1. tetragonal CdGa2GeAs4 [I-42m], in the unit cell of CdGa2SnAs4: DFT-r2SCAN incompressibility 50 GPa
2. rhombohedral Zr2Au2C [R-3m], in the unit cell of Ti2Au2C: DFT-HSE06 incompressibility 273 GPa
3. tetragonal Ca2MgNi4Ga3 [P-4m2]: SevenNet-0 (machine-learned potential) incompressibility 76 GPa
4. HfRuGe [Ima2]: PET-OMat-S (machine-learned potential) incompressibility 182 GPa
5. trigonal Pb2Mg3SnS6 [P3m1]: DFT-PBEsol incompressibility 68 GPa
6. orthorhombic TiRuNi3Ga3 [Amm2]: MACE-MPA-0 (machine-learned potential) incompressibility 166 GPa
7. orthorhombic magnesium ferrite (MgFe2O4) [Imma]: rigid-ion Morse (force field) incompressibility 193 GPa; vs measured: MgFe2O4 (alloy, Fd-3m): bulk modulus = 176.3 GPa (ultrasonics at 300 MPa)
8. orthorhombic Ca2PdZn2 [Immm]: PET-OMat-S (machine-learned potential) incompressibility 49 GPa
9. PuCd3 [Pm-3m]: PET-OMat-S (machine-learned potential) (remark: not the ground state) incompressibility 38 GPa
10. cubic AlYCu2 [Fm-3m]: PET-OMAD-S (machine-learned potential) incompressibility 95 GPa
11. cubic sulfur (S) [Pm-3m], P = 1.5 GPa: PET-OMat-S (machine-learned potential) incompressibility 91 GPa; vs measured: S (orthorhombic, Fddd) at ambient pressure: bulk modulus = 7.7 GPa
12. rhombohedral HgInAsSe [R3m]: PET-OMat-S (machine-learned potential) incompressibility 43 GPa
13. cubic ScNbMnFe [F-43m]: PET-OMat-S (machine-learned potential) incompressibility 155 GPa
14. Sc3Hf2TaIr6 [Cmmm]: SevenNet-l3i5 (machine-learned potential) incompressibility 166 GPa
15. cubic KHgBr3 [Pm-3m]: HSE12s incompressibility 28 GPa
16. triclinic YAl5As5Se [P1]: PET-OMat-S (machine-learned potential) incompressibility 74 GPa
17. BaCuSO [Pmmm]: AM05 incompressibility 70 GPa
18. hexagonal TaCoAl [P-62m]: SevenNet-l3i5 (machine-learned potential) incompressibility 218 GPa
19. CuAl2PSe2 [I-4m2]: PET-MAD-S 1.6+D3(BJ) (machine-learned potential) incompressibility 74 GPa
20. monoclinic Rh2Co8Ni [C2/m]: PET-OMat-S (machine-learned potential) incompressibility 156 GPa
21. tetragonal Mo2Co5NiAl4 [I4/mmm]: DFT-r2SCAN incompressibility 220 GPa
22. monoclinic Rh3Co4Ag [Cm]: PET-OMat-S (machine-learned potential) incompressibility 180 GPa
23. tetragonal Cu6Si [P4/mmm]: PET-OMat-S (machine-learned potential) incompressibility 129 GPa
24. body-centered cubic lithium: DFT-PBEsol incompressibility 13 GPa; vs measured: bulk modulus = 13.3 GPa (single crystal, from single-crystal elastic constants)
25. trigonal MnTiSb2 [P-3m1], in the unit cell of MnHfSb2: DFT-PBEsol incompressibility 61 GPa
26. In2Al4As5Bi [P3m1]: SOGGA incompressibility 61 GPa
27. tetragonal Re5Ni [P4/mmm]: PET-OMat-S (machine-learned potential) incompressibility 306 GPa
28. orthorhombic Ti2VSn [Cmcm]: MACE-MPA-0 (machine-learned potential) incompressibility 114 GPa
29. rhombohedral TiZr3S6Se2 [R-3m]: DFT-r2SCAN incompressibility 46 GPa
30. MnCu5 [Cmmm]: MACE-MPA-0 (machine-learned potential) incompressibility 126 GPa
31. monoclinic Li2MgY3S6 [C2/m]: PET-OMat-S (machine-learned potential) incompressibility 61 GPa
32. monoclinic InAl2As2Sb [Cm]: DFT-r2SCAN incompressibility 62 GPa